Sr-Sn compound SrSn2 (space group P6/mmm), on the lattice of SrGa2 by LDA (remark: doubtful) => avg. Fermi velocity v_F 6.212 10⁵ m/s
Al-Cu compound AlCu (space group R-3m) by GGA-PBEsol => mean atomic volume 13.3 Å³ per atom; vs experiment: AlCu (C2/m): volume 14.03 Å³/atom (diffraction)
In2TeSe (space group R3m) by r2SCAN+rVV10 => harmonic average of the effective mass of holes over crystal directions 0.130 m_e
silver lead chromium fluoride AgPbCrF6 (space group P-31c) by r²SCAN => net spin moment 0.33 μ_B/atom
K2PdCl4 (space group P4/mmm), +1.2% biaxial strain in the (100) plane by GGA-PBEsol => calculated lowest direct band-gap energy E_dir 1.558 eV; vs experiment: unstrained K2PdCl4 (P4/mmm): optical gap 1.83 eV (single crystal, 8 K, optical absorption)
Fe-Pt-Ni compound Fe9PtNi2 (space group P4/mmm), at 5 GPa by GGA-PBE => net spin moment 2.09 μ_B/atom
barium titanium tin oxide Ba2TiSnO6 (space group P4mm), -1% biaxial strain in the (001) plane by HSEsol => calculated bandgap 3.80 eV
terbium cobalt gallium sulfide Tb3CoGaS7 (space group P63) by GGA-PBE => ΔE_f -1.76 eV atom⁻¹
SnGe3Si2N8 (space group Pm), +1.6% uniaxial strain along [100] by HSE06@PBE => calculated lowest direct band-gap energy E_dir 3.566 eV
willemite-II Si3N4 (space group I-43d), +1% biaxial strain in the (111) plane by GFN1-xTB (tight binding) => calculated bandgap 4.71 eV; vs experiment: unstrained Si3N4 (amorphous): band gap 5.0 eV (approximate value)
Y2TaSbO8 (space group Cm) by GGA-PBE => calculated density 6.258 g/cm^3, mean nearest-neighbor separation 2.021 Å, a 15.28 Å, lattice parameter b 3.894 Å, cell length c 5.426 Å, β (conventional cell) 90.01 °
Th-Zn compound ThZn2 (space group P6/mmm) by r²SCAN => DOS near E_F (about ±0.2 eV) 1.021 states/eV per atom, avg. Fermi velocity v_F 3.472 10⁵ m/s
zinc lead zirconium sulfide ZnPbZr2S6 (space group Pmm2) by r²SCAN => calculated bandgap 1.77 eV
GeSi2N4 (space group Cc), -0.5% biaxial strain in the (010) plane by GGA-PBE => calculated bandgap 3.17 eV
RuNi (space group P4/mmm) by r²SCAN => DOS near E_F (about ±0.2 eV) 1.226 states/eV per atom, avg. Fermi velocity v_F 4.045 10⁵ m/s
tin antimonide SnSb (space group P4/mmm), +1.5% uniaxial strain along [110] by GGA-PBE => a 3.090 Å, cell length c 6.226 Å, calculated density 6.721 g/cm^3, mean nearest-neighbor separation 3.090 Å, shortest bond length from Sb to its first coordination sphere 3.090 Å, longest Sb–neighbour distance in the first coordination sphere 3.113 Å; vs experiment: unstrained SnSb (B1, Fm-3m): density 6.94 g/cm³